Calculated properties

1. rhombohedral TiMnCa2N4 (R-3m): r²SCAN volume per atom 11.2 Å3/atom
2. monoclinic SnMgLi2S4 (Pc): r²SCAN magnetic moment per atom 0.00 μB/atom
3. triclinic Si2O3ClF (P1): HSE06 calculated minimum direct band gap 7.59 eV
4. cubic CrMnCsF6 (F-43m): PBE magnetic moment per atom 0.89 μB/atom
5. monoclinic NbHfSr2O6 (P21/c): r²SCAN magnetic moment per atom 0.00 μB/atom
6. orthorhombic MgCa2F6 (Immm): r2SCAN+rVV10 magnetic moment per atom 0.00 μB/atom
7. Be5B12 (P1): r2SCANh magnetic moment per atom 0.00 μB/atom
8. monoclinic BiYTe3 (P21/m): r2SCAN+rVV10 crystal density 6.44 g cm⁻³, energy relative to competing phases 39 meV/atom, cohesive energy 3.82 eV per atom [observed: BiYTe3 (Bi2Te2S type, R-3m): density 6.78 g/cm³ (directly measured density)]
9. Ba2ScO3I (P4/nmm): r2SCAN+rVV10 magnetic moment per atom 0.00 μB/atom
10. tetragonal CuYOSe (P4/mmm): r2SCAN+rVV10 crystal density 6.23 g cm⁻³, cohesive energy 5.69 eV per atom
11. InClF2 (P42/mnm): HSE06 calculated E_g 4.34 eV
12. RbCuZn3S4 (R3m): HSEsol magnetic moment per atom 0.00 μB/atom
13. monoclinic TmCs3O3 (C2/m): r²SCAN crystal density 5.51 g cm⁻³, energy relative to competing phases 20 meV/atom
14. monoclinic FeCs2H5 (Cm): r²SCAN E_form -0.13 eV per atom
15. La2GaMoO6 (P21/c): r²SCAN E_form -2.87 eV per atom
16. CeGdNiCu (Amm2): r²SCAN shear modulus G 18 GPa, E-modulus 50 GPa
17. tetragonal FeUAs2 (P4/nmm): r²SCAN volume per atom 18.8 Å3/atom
18. Ba2TaAg3P4 (P42/nnm): r²SCAN K_0 60 GPa
19. LaOsPtP2 (P4/nmm): r²SCAN volume per atom 17.4 Å3/atom
20. tetragonal IrNdP (I41md): r²SCAN volume per atom 19.9 Å3/atom
21. cubic Pd2ZrY (Fm-3m): PBE volume per atom 20.2 Å3/atom
22. trigonal FeCa2F6 (P-3m1): r²SCAN volume per atom 12.5 Å3/atom
23. rhombohedral Au3MgCa2 (R-3m): r²SCAN E_form -0.66 eV per atom
24. rhombohedral Pt4Ti3 (R-3): PBE volume per atom 16.0 Å3/atom
25. tetragonal CuSb2Xe4F20 (I-4): r2SCAN+rVV10 (remark: the magnetic order is undecided) site magnetic moment (max.) 0.77 Bohr magnetons, net magnetization 0.02 T, lowest energy among non-FM spin configurations, referenced to FM 0.0 meV per magnetic atom
26. rhombohedral Tl2PtBa (R-3m): r2SCAN+rVV10 volume per atom 28.9 Å3/atom
27. LaZrSb (I4/mmm): r²SCAN volume per atom 28.3 Å3/atom
28. orthorhombic FeRbO2 (Pnma): PBE calculated minimum direct band gap 1.71 eV
29. tetragonal MgCs2H4 (I4/mmm): DD-RSH-CAM with spin-orbit coupling calculated E_g 5.28 eV
30. CuAu-ordered GaCuSe2: HSE06 calculated minimum direct band gap 0.95 eV [observed: GaCuSe2 (I-42d): band gap 1.68 eV (bulk)]
31. orthorhombic In2Ba3S5Cl2 (Imm2): r2SCAN+rVV10 crystal density 4.03 g cm⁻³, energy relative to competing phases 84 meV/atom, cohesive energy 4.37 eV per atom
32. cubic CrFe2Si (Fm-3m): r²SCAN site magnetic moment (max.) 1.95 Bohr magnetons, net magnetization 0.00 T, lowest energy among non-FM spin configurations, referenced to FM -50 meV per magnetic atom [observed: saturation moment per atom 0.5125 μB (polycrystal, 5 K, saturation magnetisation)]